Formula; Space group; System; measured; Theory; Remark; Result
Y2Lu2O; P4/mmm; -; -; LDA; -; density of states N(E) averaged over approximately E_F ± 0.2 eV 1.038 states/eV per atom
AlY3O; No. 221; -; -; HISS; -; bulk modulus B 91 GPa
SnLa3O; No. 221; (001)-plane biaxial strain: +1.6%; -; OFR2; -; "density of states N(E) averaged over approximately E_F ± 0.2 eV 0.985 states/eV per atom; elastic strain energy 5.777 meV atom⁻¹; half-trace of the in-plane stress tensor (compression negative) 2.244 GPa"
AlLa3O; No. 221; -; -; r2SCAN; -; bulk resistivity at room temperature 22.9 micro-ohm cm
RuTiNbC; No. 187; -; -; PET-OMAD-S (machine-learned potential); -; "c44 34.30 GPa; polycrystalline Poisson's ratio ν (Hill average) 0.357; isotropic aggregate V_P 6.269 km/s; isotropic aggregate V_S 2.955 km/s; Debye temperature (elastic) 421.9 K"
GaAuSeS; No. 5; -; -; HSE06; -; theoretical E_gap 2.48 eV
HgHfO3; R-3c; -; -; PBEsol; -; volume per atom 12.9 Å³ per atom
Na4Cs4PoTe3; No. 107; -; -; SCAN+rVV10; -; theoretical E_gap 2.26 eV
SnLi2MgTe4; No. 82; -; -; HSE06; -; theoretical direct gap E_g,dir 2.211 eV
RhNb2Si2; No. 127; -; -; PET-OMat-S (machine-learned potential); -; lowest optical phonon frequency at Γ (imaginary shown as negative) 122.3 1/cm
MnCuZn6; P4/mmm; -; -; r2SCAN; -; "density of states N(E) averaged over approximately E_F ± 0.2 eV 0.267 states/eV per atom; spin polarization near E_F -23.85 %; largest atomic spin magnetic moment 3.658 μB"
Cd4MgTe2Se3; No. 1; -; -; vdW-DF3-opt2; -; m_e* 0.08 m₀
ZrHfS3Te; No. 156; -; -; optB88-vdW; -; lowest optical phonon frequency at Γ (imaginary shown as negative) 35.49 1/cm
W3Ta2Hf; No. 164; -; -; PET-OMat-S (machine-learned potential); -; volume per atom 17.5 Å³ per atom
Ga4MgAs4Se; No. 160; -; -; PBEsol; without LO-TO splitting; maximum zone-center phonon frequency (no LO-TO splitting) 330 1/cm
ZrNi2Si2; I4/mmm; -; -; HSE06; -; density of states N(E) averaged over approximately E_F ± 0.2 eV 0.371 states/eV per atom
AlPt; No. 156; -; -; WC; -; volume per atom 15.2 Å³ per atom
AlGaZn2; No. 12; 8 GPa; -; HISS; -; lowest optical phonon frequency at Γ (imaginary shown as negative) 89.66 1/cm
Xe; No. 194; -; -; SevenNet-l3i5+D3(BJ) (machine-learned potential); -; volume per atom 62.4 Å³ per atom
TaGe2; Fddd; -; TaGe2 (P6222): volume = 15.79 Å³/atom (diffraction); LDA; -; volume per atom 15.6 Å³ per atom
NiPSe3; C2/m; +3.6% biaxial strain in the (001) plane, other dimensions held; -; r²SCAN+rVV10; not the ground state; lowest optical phonon frequency at Γ (imaginary shown as negative) 74.63 1/cm
WTiAl10; P312; -; -; PBEsol; -; "c33 229.3 GPa; c44 83.98 GPa; polycrystalline Poisson's ratio ν (Hill average) 0.242; isotropic aggregate V_P 6.844 km/s; isotropic aggregate V_S 3.994 km/s; Debye temperature (elastic) 528.6 K"
alpha-AgGaO2; R-3m; -3% uniaxial strain along [0001]; unstrained AgGaO2 (Pna21): volume = 13.59 Å³/atom (293 K, diffraction); r²SCAN+D4; -; volume per atom 11.7 Å³ per atom
V4ZnInN2; P-6m2; -; -; LDA; -; theoretical E_gap 0.00 eV
AgKSe; No. 129; applied [001]–[110] shear of +3.6%; -; PBEsol; -; "elastic strain energy 1.290 meV atom⁻¹; shear component of the stress tensor 0.460 GPa"
Au4GaAl3; P4/mmm; -; -; MACE-MPA-0 (machine-learned potential); doubtful: the cell is unstable against strain in DFT; "c11 105.3 GPa; c12 78.70 GPa; c13 93.36 GPa; c33 107.2 GPa; c44 -9.79 GPa"
ZnTiSc2; No. 123; -; -; HISS; -; "density of states N(E) averaged over approximately E_F ± 0.2 eV 0.513 states/eV per atom; average Fermi velocity 3.645 10⁵ m/s"
Zr2HfSiC4; No. 156; (11-20)-plane biaxial strain: +0.75%; -; GLLB-SC; -; theoretical E_gap 1.54 eV
ZnTe; No. 166; -; ZnTe (F-43m): volume = 28.22 Å³/atom (diffraction); rev-vdW-DF2; -; volume per atom 28.1 Å³ per atom
Cu8Pt3Ni; No. 164; -; -; HSEsol; -; density of states N(E) averaged over approximately E_F ± 0.4 eV 0.294 states/eV per atom
PbOsBe; No. 107; -; -; PBEsol; -; volume per atom 15.6 Å³ per atom
VAlO4; No. 216; (001)-plane biaxial strain: +2%; -; HSE06; -; volume per atom 20.9 Å³ per atom